DFT results

With r2SCAN+U, we obtain for rhombohedral HgMoF<sub>6</sub> (R-3) a formation energy from the elements of -2.30 eV atom⁻¹.
With r2SCAN+D4, we obtain for monoclinic aurous chloride (P2<sub>1</sub>/m) a formation energy from the elements of -0.29 eV atom⁻¹. As measured, AuCl (I41/amd) has a formation enthalpy of -35 kJ/mol (298 K, thermochemical tables).
With DFT (PBE), we obtain for Bi2AlS2Cl5 (P-1) a formation energy from the elements of -1.02 eV atom⁻¹.
With r2SCAN meta-GGA, we obtain for orthorhombic K<sub>4</sub>Ag<sub>2</sub>Te<sub>3</sub> (Cmcm) a formation energy from the elements of -0.82 eV atom⁻¹.
Calculations on monoclinic ordered Cs<sub>0.75</sub>Rb<sub>0.25</sub>Si (Cc) with r2SCAN meta-GGA yield a formation energy from the elements of -0.15 eV atom⁻¹.
With r2SCAN meta-GGA, we obtain for cubic ZrAg<sub>2</sub>Cd (Fm-3m) a formation energy from the elements of -0.10 eV atom⁻¹.
With rev-vdW-DF2, we obtain for rhombohedral PtGeI<sub>6</sub> (R3) a formation energy from the elements of -0.20 eV atom⁻¹.
Calculations on tetragonal bismuth cobaltate with r2SCAN meta-GGA yield a formation energy from the elements of -1.26 eV atom⁻¹.
With r2SCAN meta-GGA, we obtain for KIr4SiAs2 (P4/mmm) (no spin) a formation energy from the elements of -0.50 eV atom⁻¹.
Calculations on SmRu2SiP (I4mm) with DFT (PBE) yield a formation energy from the elements of -1.01 eV atom⁻¹.
With r2SCAN+rVV10, we obtain for hexagonal TlNiCl<sub>3</sub> (P6<sub>3</sub>/mmc) a formation energy from the elements of -1.18 eV atom⁻¹.
With r2SCAN+D3, we obtain for orthorhombic RbCH<sub>4</sub>(HF<sub>2</sub>) (Imm2) a formation energy from the elements of -1.19 eV atom⁻¹.
With r2SCAN meta-GGA, we obtain for tetragonal Na<sub>3</sub>W<sub>2</sub>Mo<sub>2</sub>O<sub>12</sub> (P4/mmm) a formation energy from the elements of -2.26 eV atom⁻¹.
With r2SCAN+U, we obtain for monoclinic Mn<sub>3</sub>O<sub>5</sub> (P2/c) a formation energy from the elements of -1.91 eV atom⁻¹.
With r2SCAN meta-GGA, we obtain for hexagonal YPt<sub>4</sub>Ga (P-6m2) a formation energy from the elements of -0.80 eV atom⁻¹.
Calculations on tetragonal germanium monophosphide (P4/mmm) with r2SCAN+D4 yield a formation energy from the elements of 0.08 eV atom⁻¹. In experiments on GeP (C2/m), the formation enthalpy is -21 kJ/mol (298.15 K).